According to r2SCAN+D3(BJ), TaNbW2Se8 in P-6m2 ([11-20] axis strained uniaxially by -0.5%) has a mean atomic volume of 21.2 Å^3/atom.
According to DFT (PBEsol), Cr3GaO in Pm-3m (at 10 gigapascals) has a mean atomic volume of 10.4 Å^3/atom.
According to PET-OMat-S+D3(BJ) (machine-learned potential), chalcopyrite BeSiN2 in I-42d has a mean atomic volume of 8.3 Å^3/atom. Measurements on BeSiN2 (Pna21) find a volume of 8.36 Å³/atom (diffraction).
At the PET-MAD-S 1.6 (machine-learned potential) level, InI in Cmcm shows a mean atomic volume of 37.2 Å^3/atom. Experimentally, it has a volume of 37.20 Å³/atom (diffraction).
At the GFN1-xTB (tight binding) level, WMoS2Se2 in P-6m2 shows a mean atomic volume of 18.2 Å^3/atom.
According to SevenNet-l3i5+D3(BJ) (machine-learned potential), Mg4Se3S in Pm-3m has a mean atomic volume of 19.3 Å^3/atom.
At the DFT (PBE) level, BiGaO3 in I4/mcm shows a mean atomic volume of 12.0 Å^3/atom.
According to r2SCAN meta-GGA, Zr2InC MAX phase (under biaxial strain of -1% in the (0001) plane) has a mean atomic volume of 18.1 Å^3/atom.
At the DFT (PBE) level, Li2AgSn in Fm-3m shows a mean atomic volume of 17.4 Å^3/atom. Measurements on Li2AgSn (Fm-3m) find a volume of 17.68 Å³/atom (diffraction).
At the DFT (PBEsol) level, Sc2InGaN4 in P21/m (-1.6% biaxial strain in the (001) plane) shows a mean atomic volume of 10.8 Å^3/atom.
According to MS2, SiGe in Pmma has a mean atomic volume of 21.4 Å^3/atom.
According to GFN1-xTB (tight binding), Ge7Si in Cm has a mean atomic volume of 24.0 Å^3/atom.
At the revPBE level, LaH3 in Fm-3m (+1% uniaxial strain along [110]) shows a mean atomic volume of 11.0 Å^3/atom.
According to PET-OMat-S (machine-learned potential), NbVO4 in Pmn21 ([010] axis strained uniaxially by +0.75%) has a mean atomic volume of 11.8 Å^3/atom.
According to vdW-DF2, Ta2NbN3 in P-6 has a mean atomic volume of 12.3 Å^3/atom.
According to DFT (PBEsol), Ge2SiN4 in P21/m has a mean atomic volume of 11.9 Å^3/atom.